Calculated properties

TiMoC (titanium molybdenum carbide) (#160)
functional: DFT-PBEsol
density: 6.931 g/cm^3
mean NN distance: 2.090 angstrom
lattice parameter a: 3.019 angstrom
c-axis lattice parameter: 14.19 angstrom
⟨d⟩ from the Ti site to its 3 NNs: 2.093 angstrom

NbP (niobium phosphide) (#187)
functional: DFT-PBEsol
density: 6.598 g/cm^3
mean NN distance: 2.524 angstrom
lattice parameter a: 3.292 angstrom
c-axis lattice parameter: 3.321 angstrom
⟨d⟩ from the Nb site to its 6 NNs: 2.524 angstrom
experiment: NbP (β, I41md): density = 6.54 g/cm³ (X-ray)

TiAl (P-6m2), 1 + 1 superlattice
functional: DFT-PBEsol
density: 3.832 g/cm^3
mean NN distance: 2.834 angstrom
lattice parameter a: 2.849 angstrom
c-axis lattice parameter: 4.615 angstrom
avg. distance from Ti to its 12 NNs: 2.841 angstrom
avg. distance from Al to its 12 NNs: 2.841 angstrom
experiment: TiAl (P4/mmm): density = 3.9 g/cm³

c-boron nitride, +3% biaxial strain in the (110) plane
functional: DFT-PBEsol
density: 3.329 g/cm^3
mean NN distance: 1.572 angstrom
smallest first-neighbour distance of boron: 1.572 angstrom
largest B–ligand distance in the first coordination shell: 1.609 angstrom
strain along the (110) plane normal: -0.600 %
experiment: unstrained BN (cubic (c-BN), F-43m): density = 3.49 g/cm³

HfTiCN (#156)
functional: DFT (r2SCAN)
density: 9.205 g/cm^3
mean NN distance: 2.232 angstrom
lattice parameter a: 3.066 angstrom
c-axis lattice parameter: 5.591 angstrom
⟨d⟩ from the Ti site to its 6 NNs: 2.222 angstrom

ilmenite-type NaNbO3 (R-3)
functional: DFT-PBEsol
density: 4.253 g/cm^3
mean NN distance: 1.986 angstrom
lattice parameter a: 5.330 angstrom
c-axis lattice parameter: 15.61 angstrom
avg. distance from Na to its 6 NNs: 2.408 angstrom
experiment: a = 5.335, c = 15.611 Å (diffraction); NaNbO3 (orthorhombic, Pbcm): density = 4.55 g/cm³

half-Heusler titanium nickel tin
functional: DFT-PBEsol
density: 7.402 g/cm^3
mean NN distance: 2.541 angstrom
lattice parameter a: 5.869 angstrom
⟨d⟩ from the Ti site to its 4 NNs: 2.541 angstrom
experiment: density = 7.14 g/cm³ (AgAsMg type, powder, X-ray density), a = 5.937 Å (diffraction)

Ag2S (silver(I) sulfide) (#224)
functional: DFT-PBEsol
density: 5.448 g/cm^3
experiment: Ag2S (α, monoclinic, P21/c): density = 7.3 g/cm³

ordered Nb0.5Ta0.5N (#164)
functional: DFT-PBEsol
density: 11.80 g/cm^3
mean NN distance: 2.212 angstrom
lattice parameter a: 2.900 angstrom
c-axis lattice parameter: 5.832 angstrom
⟨d⟩ from the Nb site to its 6 NNs: 2.236 angstrom

LuRu2Si2 (lutetium ruthenium silicide) (#139)
functional: DFT-PBEsol
density: 9.046 g/cm^3
mean NN distance: 2.504 angstrom
lattice parameter a: 4.114 angstrom
c-axis lattice parameter: 9.398 angstrom
⟨d⟩ from the Lu site to its 18 NNs: 3.176 angstrom
experiment: a = 4.136, c = 9.417 Å

NbP2 (P6/mmm)
functional: DFT (r2SCAN)
density: 5.803 g/cm^3
mean NN distance: 2.535 angstrom
lattice parameter a: 4.145 angstrom
c-axis lattice parameter: 2.979 angstrom
⟨d⟩ from the P site to its 3 NNs: 2.393 angstrom
experiment: NbP2 (C2/m): density = 5.392 g/cm³ (X-ray)

TiSi (Fm-3m)
functional: DFT-PBEsol
density: 3.947 g/cm^3
mean NN distance: 2.519 angstrom
lattice parameter a: 5.037 angstrom
⟨d⟩ from the Si site to its 6 NNs: 2.519 angstrom
experiment: TiSi (Pnma): density = 4.21 g/cm³ (X-ray)

Mo2CSi (#25)
functional: DFT (r2SCAN)
density: 7.504 g/cm^3
mean NN distance: 2.280 angstrom
lattice parameter a: 2.939 angstrom
b-axis lattice constant: 3.032 angstrom
c-axis lattice parameter: 5.761 angstrom
mean first-shell distance at the Mo site: 2.223 angstrom

ordered SrSe0.25S0.75 (#221)
functional: DFT-PBEsol
density: 3.967 g/cm^3
mean NN distance: 3.019 angstrom
lattice parameter a: 6.037 angstrom
avg. distance from S to its 6 NNs: 3.019 angstrom
avg. distance from Se to its 6 NNs: 3.019 angstrom

HfSnO4 (I41md)
functional: DFT-PBEsol
density: 8.115 g/cm^3
mean NN distance: 2.068 angstrom
lattice parameter a: 6.780 angstrom
c-axis lattice parameter: 6.432 angstrom
avg. distance from Sn to its 6 NNs: 2.079 angstrom
avg. distance from Hf to its 6 NNs: 2.076 angstrom

RhCuTi2 (P4/mmm)
functional: DFT-PBEsol
density: 7.675 g/cm^3
mean NN distance: 2.635 angstrom
lattice parameter a: 2.995 angstrom
c-axis lattice parameter: 6.322 angstrom
⟨d⟩ from the Ti site to its 8 NNs: 2.643 angstrom

rock-salt calcium selenide (#225), +2% biaxial strain in the (001) plane
functional: DFT-PBEsol
density: 3.786 g/cm^3
mean NN distance: 2.915 angstrom
smallest first-neighbour distance of calcium: 2.915 angstrom
largest Ca–ligand distance in the first coordination shell: 2.992 angstrom
strain along the (001) plane normal: -0.625 %
experiment: unstrained CaSe (Fm-3m): density = 3.82 g/cm³

LaPt2B2C (I4/mmm)
functional: DFT-PBEsol
density: 11.78 g/cm^3
mean NN distance: 1.951 angstrom
lattice parameter a: 3.853 angstrom
c-axis lattice parameter: 10.69 angstrom
⟨d⟩ from the Pt site to its 4 NNs: 2.262 angstrom
experiment: a = 3.868 Å

LaAl3 (P63/mmc)
functional: DFT (r2SCAN)
density: 3.676 g/cm^3
mean NN distance: 2.886 angstrom
lattice parameter a: 5.018 angstrom
c-axis lattice parameter: 9.109 angstrom
⟨d⟩ from the La site to its 11 NNs: 3.121 angstrom
experiment: density = 4.12 g/cm³ (X-ray density), a = 6.662, c = 4.609 Å (powder, X-ray diffraction)

Y-Mg-Tl compound Y3Mg2Tl (#164)
functional: DFT-PBEsol
density: 5.503 g/cm^3
mean NN distance: 3.170 angstrom
lattice parameter a: 5.289 angstrom
c-axis lattice parameter: 6.474 angstrom
avg. distance from Tl to its 8 NNs: 3.236 angstrom
avg. distance from Mg to its 8 NNs: 3.241 angstrom

BAlN2 (#115)
functional: DFT-PBEsol
density: 3.391 g/cm^3
mean NN distance: 1.692 angstrom
lattice parameter a: 2.795 angstrom
c-axis lattice parameter: 4.125 angstrom
⟨d⟩ from the B site to its 4 NNs: 1.643 angstrom

Ca-Al-Ga compound CaAl2Ga2 (#164)
functional: DFT-PBEsol
density: 3.541 g/cm^3
mean NN distance: 2.682 angstrom
lattice parameter a: 4.124 angstrom
c-axis lattice parameter: 7.435 angstrom
⟨d⟩ from the Ga site to its 4 NNs: 2.597 angstrom

TiWHfC (P-6m2)
functional: DFT (r2SCAN)
density: 11.74 g/cm^3
mean NN distance: 2.350 angstrom
lattice parameter a: 3.038 angstrom
c-axis lattice parameter: 14.94 angstrom
⟨d⟩ from the Hf site to its 12 NNs: 3.062 angstrom

AuAg2Sn (P-3m1)
functional: DFT-PBEsol
density: 11.76 g/cm^3
mean NN distance: 2.866 angstrom
lattice parameter a: 3.068 angstrom
c-axis lattice parameter: 9.206 angstrom
⟨d⟩ from the Sn site to its 12 NNs: 3.025 angstrom